Calculated properties

Within DFT (PBEsol), RbKAs2F12 (P-1) (+1.6% biaxial strain in the (001) plane) is found to have a calculated smallest direct gap of 5.333 eV. wurtzite carborundum (pressure: 15 GPa) was studied in GLLB-SC, where its calculated smallest direct gap equals 5.581 eV. When SiC (cubic, F-43m) at ambient pressure is measured, the smallest direct gap is 6.0 eV (300 K). CrTiN2 (P4/mmm, No. 123) (under biaxial strain of +1.2% in the (110) plane) was studied in MACE-MPA-0 (machine-learned potential), where its energy relative to the unstrained cell equals 3.167 meV/atom and its mean in-plane stress, positive in tension equals 4.600 GPa. α-stannous sulfide was studied in DFT-LDA (remark: doubtful: the k-points may have missed a band edge, or a crossing of bands), where its calculated band gap equals 0.68 eV. When it is measured, the band gap is 1.09 eV (Pnma). Zr6Ba2BCl17 (I4/m, No. 87) (under biaxial strain of -2.4% in the (110) plane) was studied in PET-MAD-S 1.6 (machine-learned potential), where its volume equals 25.2 Å³ per atom. In the lab, unstrained Zr6Ba2BCl17 (I4/m) shows a volume of 25.01 Å³/atom (diffraction). Within PET-OMat-S (machine-learned potential), Ga3P2As (P3m1, No. 156) (under uniaxial strain of +0.75% in the [0001] direction) is found to have a lowest optical phonon at the zone centre (negative if imaginary) of 61.74 cm⁻¹. V2MoHfO8 (P2, No. 3) was studied in r2SCAN meta-GGA, where its net moment equals 0.33 μB per atom. Ti5HfN6 (P-1, No. 2) (under biaxial strain of -2.4% in the (100) plane) was studied in MACE-MPA-0 (machine-learned potential), where its energy relative to the unstrained cell equals 22.84 meV/atom and its mean in-plane stress, positive in tension equals -16.28 GPa. AlGaIn2N4 (P3m1, No. 156) was studied in DFT (PBE), where its mean electron mass equals 0.10 electron masses. InAlSc3YN6 (Pmm2, No. 25) (under uniaxial strain of +1.6% in the [100] direction) was studied in DFT (PBEsol), where its calculated band gap equals 0.75 eV. Within DFT-LDA, Ga2Se2Te (R3m, No. 160) (at the lattice parameters of Sb2Se2Te) is found to have a calculated band gap of 0.00 eV. GdLa3O6 (P3m1, No. 156) was studied in PBE0, where its calculated band gap equals 6.23 eV. Within PBE+D3(BJ), Ga5CuS8 (P-42m, No. 111) is found to have a hole mass (harmonic mean over directions) of 1.287 m_e. Within revPBE, TiMoRe2 (Fm-3m) is found to have a density of states within about 0.2 eV of the Fermi level of 0.390 states/eV per atom and a mean Fermi velocity of 4.061 10⁵ m/s. Ti2N2ClBr (Pmm2, No. 25) was studied in PBE+D3(BJ), where its shear modulus (Hill average) equals 34.75 GPa, its Young's modulus (Hill average) equals 83.72 GPa and its Poisson's ratio (Hill average) equals 0.204. Within r2SCAN meta-GGA, Ga3InAs4 (P3m1, No. 156) is found to have a shear modulus (Hill average) of 40.27 GPa, a Young's modulus (Hill average) of 100.6 GPa, an elastic constant C11 of 124.0 GPa, an elastic constant C12 of 42.59 GPa and an elastic constant C13 of 29.27 GPa.